Computed values

Within GGA-PBEsol, a Sb-on-As substitution (SbAs) in Au3AsS3 [R3c] (1 out of 4) is found to have a lattice constant a of 10.54 Å, a lattice constant c of 9.067 Å, a mean distance from the doped site to its 3 nearest neighbours of 2.555 Å and a change in volume per atom of 0.863 %.
Within LDA, Ti substituting for Ta in TaNb3CN3 [P4mm] (1 in 4) is found to have a lattice constant a of 3.072 Å, a lattice constant c of 8.825 Å, a mean distance from the doped site to its 6 nearest neighbours of 2.155 Å and a change in volume per atom of -0.670 %.
In the lab, bulk Te (P3121) shows a band gap of 0.33 eV. Within HSE06+D3(BJ), a trigonal tellurium(10-11) slab (19.2 Å thick film) is found to have a calculated band gap of 0.0 eV.
Within GGA-PBE, a Ni2In3(0001) slab [P-3m1] (5.4 Å thick film) is found to have a surface energy of 0.9 J/m2.
an ordered Cd0.5Zn0.5Se(11-20) slab [P3m1] (4.1 Å thick film) was studied in GGA-PBEsol, where its ionization potential equals 6.0 eV.
Experiment gives the (110) surface of GaSb (F-43m) an electron affinity of 4.06 eV (single crystal, (110) face, photoelectric threshold minus gap). a zinc-blende gallium(III) antimonide(110) slab (13.2 Å thick film) was studied in HSE03, where its electron affinity equals 3.9 eV.
Within GGA-PBEsol, Al3InSb2As2 [Cmm2] (remark: doubtful: it includes the strain energy of another functional's geometry) is found to have an energy of mixing from Al3InSb4 and Al3InAs4 in the P-43m structure of 29.69 meV/atom.
Within GGA-PBE, an InLiO(110) slab [P4/mmm] (8.6 Å thick film) is found to have a density of states within about 0.2 eV of the Fermi level of 0.166 states/eV per atom.